Computed values

According to r2SCAN+U, Mn$_2$CrCl$_6$ (No. 136) has a largest site-resolved magnetic moment of 4.45 Bohr magnetons, a magnetic polarization J of 0.00 T and an energy advantage of parallel spin alignment over the best alternative arrangement of -23 meV per magnetic atom.

According to r2SCAN+U, quadruple perovskite BiMn$_7$O$_{12}$ (No. 8) has a largest site-resolved magnetic moment of 3.50 Bohr magnetons, a magnetic polarization J of 1.55 T, a magnitude of the spin polarization at the Fermi level of 100 % and an energy advantage of parallel spin alignment over the best alternative arrangement of 18 meV per magnetic atom.

At the GGA-PBE level, LiVCoGe (No. 216) shows a largest site-resolved magnetic moment of 1.05 Bohr magnetons, a magnetic polarization J of 0.24 T, a magnitude of the spin polarization at the Fermi level of 100 % and an energy advantage of parallel spin alignment over the best alternative arrangement of 76 meV per magnetic atom.

Experiment gives BaMnO3 (P63/mmc) an ordered moment of 1.31 μB (for Mn, 1.7 K, neutron powder diffraction). According to r²SCAN, cubic perovskite barium manganese trioxide has a largest site-resolved magnetic moment of 2.44 Bohr magnetons, a magnetic polarization J of 0.00 T and an energy advantage of parallel spin alignment over the best alternative arrangement of -85.8 meV per magnetic atom.

At the r²SCAN level, Sr$_8$Fe$_2$As$_2$O$_7$ (No. 166) shows a largest site-resolved magnetic moment of 2.79 Bohr magnetons, a magnetic polarization J of 0.00 T, a magnitude of the spin polarization at the Fermi level of 0.0 % and an energy advantage of parallel spin alignment over the best alternative arrangement of -29 meV per magnetic atom.

According to r2SCAN+U, KMn$_2$O$_4$ (No. 11) has a largest site-resolved magnetic moment of 3.32 Bohr magnetons, a magnetic polarization J of 0.00 T and an energy advantage of parallel spin alignment over the best alternative arrangement of -10 meV per magnetic atom.

At the HSE06 level, RbOsCl6 (R-3) shows a largest site-resolved magnetic moment of 1.73 Bohr magnetons, a magnetic polarization J of 0.00 T and an energy advantage of parallel spin alignment over the best alternative arrangement of -9 meV per magnetic atom.

Experimentally, Rb2CrCl4 (K2NiF4 type, I4/mmm) has an ordered moment of 3.8 μB (for Cr, 4.3 K, neutron scattering). Experimentally, Rb2CrCl4 (phase not stated) has a saturation magnetisation of 0.227 T. At the r2SCAN+rVV10 level, dirubidium chromium tetrachloride (No. 64) (remark: the magnetic order is undecided) shows a largest site-resolved magnetic moment of 3.44 Bohr magnetons, a magnetic polarization J of 0.24 T and an energy advantage of parallel spin alignment over the best alternative arrangement of 0.0 meV per magnetic atom.

At the r2SCAN+rVV10 level, LiMnS2 (I41/amd) shows a largest site-resolved magnetic moment of 3.77 Bohr magnetons and a magnitude of the spin polarization at the Fermi level of 100 %.

According to r²SCAN, MnNi$_3$H$_2$ (No. 123) has a largest site-resolved magnetic moment of 3.33 Bohr magnetons, a magnetic polarization J of 1.20 T, a magnitude of the spin polarization at the Fermi level of 16 % and an energy advantage of parallel spin alignment over the best alternative arrangement of 49.5 meV per magnetic atom.

At the r2SCAN+U level, AgMnF3 (P63/mmc) shows a largest site-resolved magnetic moment of 4.06 Bohr magnetons, a magnetic polarization J of 0.00 T and an energy advantage of parallel spin alignment over the best alternative arrangement of -15.3 meV per magnetic atom.

According to r2SCAN+U, AcMoO$_3$ (No. 62) has a largest site-resolved magnetic moment of 1.68 Bohr magnetons, a magnetic polarization J of 0.00 T and an energy advantage of parallel spin alignment over the best alternative arrangement of -116 meV per magnetic atom.

At the r²SCAN level, BaLaFe$_7$ (No. 166) shows a largest site-resolved magnetic moment of 2.85 Bohr magnetons, a magnetic polarization J of 1.30 T, a magnitude of the spin polarization at the Fermi level of 62 % and an energy advantage of parallel spin alignment over the best alternative arrangement of 67 meV per magnetic atom.

According to r²SCAN, NaFeCr$_2$O$_8$ (No. 12) has a largest site-resolved magnetic moment of 3.84 Bohr magnetons, a magnetic polarization J of 0.00 T and an energy advantage of parallel spin alignment over the best alternative arrangement of -17 meV per magnetic atom.

At the r²SCAN level, Gd$_3$RhIr$_2$Sn$_3$ (No. 189) shows a largest site-resolved magnetic moment of 7.07 Bohr magnetons, a magnetic polarization J of 0.00 T, a magnitude of the spin polarization at the Fermi level of 0.0 % and an energy advantage of parallel spin alignment over the best alternative arrangement of 0.0 meV per magnetic atom.

At the r2SCAN+rVV10 level, WMoOBr$_7$ (No. 1) shows a largest site-resolved magnetic moment of 2.04 Bohr magnetons, a magnetic polarization J of 0.00 T and an energy advantage of parallel spin alignment over the best alternative arrangement of -172 meV per magnetic atom.

According to r2SCAN+U, CdNiTcO4 (Imma) has a largest site-resolved magnetic moment of 1.74 Bohr magnetons, a magnetic polarization J of 0.14 T and an energy advantage of parallel spin alignment over the best alternative arrangement of -48 meV per magnetic atom.

According to r2SCAN+U, aeschynite-type YFeWO$_6$ has a largest site-resolved magnetic moment of 3.96 Bohr magnetons, a magnetic polarization J of 0.00 T and an energy advantage of parallel spin alignment over the best alternative arrangement of -13 meV per magnetic atom.

At the r2SCAN+rVV10 level, Cu$_2$ZnO$_3$ (No. 22) shows a largest site-resolved magnetic moment of 0.61 Bohr magnetons, a magnetic polarization J of 0.00 T and an energy advantage of parallel spin alignment over the best alternative arrangement of -26 meV per magnetic atom.

According to r2SCAN+U, Mn$_2$FeF$_6$ (No. 136) has a largest site-resolved magnetic moment of 4.24 Bohr magnetons, a magnetic polarization J of 0.00 T and an energy advantage of parallel spin alignment over the best alternative arrangement of -20 meV per magnetic atom.

According to r2SCAN+U, NaLiFeO$_3$ (No. 43) has a largest site-resolved magnetic moment of 3.28 Bohr magnetons, a magnetic polarization J of 0.00 T and an energy advantage of parallel spin alignment over the best alternative arrangement of -19 meV per magnetic atom.

At the r²SCAN level, GaVF$_4$ (No. 12) (remark: the magnetic order is undecided) shows a largest site-resolved magnetic moment of 2.24 Bohr magnetons, a magnetic polarization J of 0.45 T and an energy advantage of parallel spin alignment over the best alternative arrangement of 0.0 meV per magnetic atom.

According to r²SCAN, Y$_2$RhSi$_2$ (No. 12) has a largest site-resolved magnetic moment of 0.17 Bohr magnetons, a magnetic polarization J of 0.07 T and a magnitude of the spin polarization at the Fermi level of 29 %.

At the r2SCAN+U level, Li2NiMnO4 (P2) shows a largest site-resolved magnetic moment of 2.77 Bohr magnetons, a magnetic polarization J of 0.52 T and an energy advantage of parallel spin alignment over the best alternative arrangement of -5 meV per magnetic atom.